crystal  space group  theory  remark  result  lab value
α-LiGaO2  R-3m, no. 166  HSE06  -  calculated energy gap 5.92 eV  LiGaO2 (Pna21): band gap 5.6 eV (powder, optical band gap)
cubic Bi3O4F  I23, no. 197  r²SCAN  -  cell volume per atom 16.9 Å^3/atom  -
hexagonal Tm6ZnSb2  P-62m, no. 189  GGA-PBEsol  4f moments left out; the magnetic order is undecided  largest atom-resolved magnetic moment 0.11 μB; net magnetization 0.09 T; Fermi-level spin polarization magnitude 3 %; E(lowest non-FM order) − E(FM) 4 meV per magnetic atom  -
rhombohedral Zr3Sb2N2  R-3m, no. 166  r²SCAN  -  cell volume per atom 18.7 Å^3/atom  -